First-principles data

Cu7InO4 in C2/m
functional: r²SCAN
E_form: -0.5 eV/atom

TaTiSi2 in R-3m
functional: LDA
average volume per atom: 16 Å³/atom

WSiC2 in Cm
functional: GGA-PBEsol
average volume per atom: 12 Å³/atom

CaMg2 in I4/mmm
functional: GGA-PBEsol
E_form: -0.1 eV/atom
expt.: CaMg2 (P63/mmc): formation enthalpy -38.911 kJ/mol (298 K)

Ni2PtCoSi4 in Pm
functional: LDA
mean density of states in a window of roughly ±0.2 eV centred on EF: 0.286 states/eV per atom

rhombohedral GaLaO3, ε_biax = +1.5% in the (0001) plane, all other strains zero
functional: PET-OMAD-S (machine-learned potential)
remark: without LO-TO splitting
top zone-centre optical mode: 617 cm-1

ZB InAs, ε_[001] = -1%, uniaxial
functional: r²SCAN
remark: doubtful: the gap is so narrow that the bands may be crossed or inverted
calculated minimum vertical band gap: 0.054 eV
expt.: unstrained InAs (F-43m): band gap 0.41 eV (12 K, photoluminescence)

Sn3Ge2 in P4/mbm
functional: GGA-PBE
mass density: 6.726 g/cm³
mean nearest-neighbour distance: 3.040 Å
unit-cell parameter a: 8.021 Å
lattice parameter c: 3.848 Å
d_avg (Sn site to first-shell neighbours): 3.413 Å

Co2WTi in P4/mmm
functional: PET-OMat-S (machine-learned potential)
E_form: -0.1 eV/atom

TaAlO4 in Pc
functional: MS2
remark: doubtful: it includes the strain energy of another functional's geometry
E − E(P2/c): 23.91 meV/atom

NiCo2Ta in Pmm2
functional: GGA-PBEsol
mean density of states in a window of roughly ±0.2 eV centred on EF: 0.869 states/eV per atom
average band velocity magnitude at EF: 2.684 10⁵ m/s
spin polarization near the Fermi level: -40.59 %
maximum spin magnetic moment on a single atom: 1.393 μ_B

IrRu5MoW in Amm2
functional: r²SCAN
mean density of states in a window of roughly ±0.2 eV centred on EF: 0.803 states/eV per atom